First-principles data

When MgSiO3 (Pbca) is measured, the volume is 10.41 Å³/atom (diffraction).
Task: estimate the PBEsol result for orthorhombic MgSiO3 (magnesium metasilicate) (Imm2) (initial space group Cm).
Answer: volume 9 Å³/atom

Task: estimate the AM05 result for orthorhombic MoAg (Cmmm).
Answer: volume 16 Å³/atom